{"formula": "tetragonal Co-Pt-Ni compound CoPt2Ni2", "sg": "I4mm, no. 107", "xc": "DFT-r2SCAN", "net spin moment [μB/atom]": 0.88}
{"formula": "hexagonal TiWS2Te2", "sg": "P-6m2, no. 187", "case": "-1% [11-20] uniaxial strain", "xc": "DFT (LDA)", "net spin moment [μB/atom]": 0.02}
{"formula": "tetragonal CoPdCu2N (cobalt palladium copper nitride)", "sg": "P4/mmm, no. 123", "case": "under biaxial strain of -4.5% in the (001) plane", "xc": "DFT-r2SCAN", "net spin moment [μB/atom]": 0.37}
{"formula": "monoclinic CoInO4 (cobalt indium oxide)", "sg": "P2_1/c, no. 14", "xc": "DFT-PBEsol", "net spin moment [μB/atom]": 0.33}
{"formula": "rhombohedral Zr-V-Re compound Zr2VRe", "sg": "R-3m, no. 166", "xc": "DFT-r2SCAN", "net spin moment [μB/atom]": 0.00}
{"formula": "Pb2Fe2OS2F2", "sg": "I4/mmm", "case": "-3% biaxial strain in the (001) plane, other dimensions held", "xc": "DFT-HSE06", "net spin moment [μB/atom]": 0.89}
{"formula": "trigonal TiMnTe4 (titanium manganese telluride)", "sg": "P-3m1, no. 164", "case": "at 0.5 GPa", "xc": "DFT-r2SCAN", "net spin moment [μB/atom]": 0.52}
{"formula": "Fe2PtPd", "sg": "P4/mmm", "case": "+2.4% biaxial strain in the (001) plane, other dimensions held", "xc": "DFT (LDA)", "net spin moment [μB/atom]": 1.59}
{"formula": "orthorhombic Cr-Mo-Pd-Zn compound CrMo2Pd6Zn3", "sg": "Cmmm, no. 65", "xc": "vdW-DF", "remark": "not the ground state", "net spin moment [μB/atom]": 0.29}
{"formula": "trigonal AgCuF6 (silver copper fluoride)", "sg": "P312, no. 149", "case": "[11-20], [1-100] shear strain component = +3.6%", "xc": "DFT-r2SCAN", "net spin moment [μB/atom]": 0.00}
{"formula": "cubic Sc-Co-Hf compound ScCo2Hf", "sg": "Fm-3m, no. 225", "xc": "v2-sregTM", "net spin moment [μB/atom]": 0.29}
{"formula": "MnIr3", "sg": "P4/mmm", "case": "+1.5% biaxial strain in the (110) plane", "xc": "WC", "remark": "not the ground state", "net spin moment [μB/atom]": 0.00}
{"formula": "V6AlGe", "sg": "Pm-3", "xc": "r2SCAN+SOC", "remark": "doubtful", "net spin moment [μB/atom]": 0.31}
{"formula": "Sc2NbVSi2", "sg": "P-4m2", "xc": "WC", "remark": "doubtful", "net spin moment [μB/atom]": 0.04}
{"formula": "triclinic CuSeO3", "sg": "P-1, no. 2", "case": "at 4 GPa", "xc": "r2SCAN+D4", "remark": "not the ground state", "net spin moment [μB/atom]": 0.20, "lab value": "CuSeO3 (Pnma) at ambient pressure: saturation moment per atom = 0.14 μB (powder, magnetometry)"}
{"formula": "tetragonal Ti-Co-Pt compound TiCo2Pt", "sg": "P4/mmm, no. 123", "xc": "mBEEF", "remark": "doubtful", "net spin moment [μB/atom]": 0.47}
{"formula": "ScCu2O4", "sg": "I41/a", "xc": "DFT-HSE06", "net spin moment [μB/atom]": 0.14}
{"formula": "tetragonal BaCrNiAs2 (barium chromium nickel arsenide)", "sg": "I-4m2, no. 119", "case": "under biaxial strain of +3.6% in the (100) plane", "xc": "DFT-HSE06", "remark": "doubtful", "net spin moment [μB/atom]": 0.40}
{"formula": "triclinic Ni3As2O8", "sg": "P-1, no. 2", "xc": "DFT-r2SCAN", "net spin moment [μB/atom]": 0.31}
{"formula": "tetragonal Rb2MnGeS4", "sg": "I-42m, no. 121", "case": "lattice parameters set to Rb2MnSnS4 values", "xc": "DFT-r2SCAN", "net spin moment [μB/atom]": 0.00}
{"formula": "orthorhombic Mn-Ir compound MnIr", "sg": "Pmma, no. 51", "xc": "optPBE-vdW", "net spin moment [μB/atom]": 0.00}
{"formula": "monoclinic Mg2Sc2MoWO8", "sg": "C2/m, no. 12", "case": "+0.75% [010] uniaxial strain", "xc": "vdW-DF2", "remark": "not the ground state; doubtful: the run may have ended in a false, metastable or unconverged electronic or spin state", "net spin moment [μB/atom]": 0.00}
{"formula": "tetragonal Rh-Co-Zn compound RhCo3Zn4", "sg": "P4/mmm, no. 123", "xc": "DFT-HSE06", "remark": "doubtful: the cell isn't fully relaxed", "net spin moment [μB/atom]": 0.63}
{"formula": "tetragonal Y-Fe-Zn compound Y3Fe2Zn", "sg": "P4/mmm, no. 123", "xc": "DFT-r2SCAN", "net spin moment [μB/atom]": 0.60}
{"formula": "tetragonal Hg-Mn-Pd compound HgMnPd", "sg": "P4/nmm, no. 129", "xc": "rMS-RPBEl", "remark": "not the ground state", "net spin moment [μB/atom]": 1.15}
{"formula": "rhombohedral AuMnS2 (gold manganese sulfide)", "sg": "R-3m, no. 166", "xc": "DFT-HSE06", "remark": "doubtful: it relaxed to a cell whose proportions differ from the given one's by over 8%", "net spin moment [μB/atom]": 1.00}
{"formula": "hexagonal Mn3Ge", "sg": "P63/mmc", "case": "+1.6% biaxial strain in the (0001) plane", "xc": "r2SCAN+rVV10", "net spin moment [μB/atom]": 2.69, "lab value": "unstrained Mn3Ge (D0_22, I4/mmm): saturation moment per atom = 0.23 μB (298 K, composition Mn3.4Ge)"}
{"formula": "orthorhombic Ag2FeBr4 (silver iron bromide)", "sg": "Cmmm, no. 65", "xc": "HISS", "net spin moment [μB/atom]": 0.57}
{"formula": "cubic Mn-Co-Sn compound MnCo2Sn", "sg": "Fm-3m, no. 225", "case": "-1.5% [110] uniaxial strain", "xc": "DFT (LDA)", "net spin moment [μB/atom]": 1.25, "lab value": "unstrained MnCo2Sn (Fm-3m): saturation moment per atom = 1.27 μB"}
{"formula": "hexagonal Mn2Ge (manganese germanide)", "sg": "P6_3/mmc, no. 194", "case": "under biaxial strain of -0.5% in the (0001) plane", "xc": "rev-vdW-DF2", "net spin moment [μB/atom]": 1.37}
{"formula": "tetragonal EuFCl", "sg": "P4/nmm, no. 129", "xc": "mBEEF", "net spin moment [μB/atom]": 2.33}
{"formula": "Ir2Cu2Ni", "sg": "R-3m", "case": "on the lattice of Ir2Cu2Pd", "xc": "AM05", "net spin moment [μB/atom]": 0.05}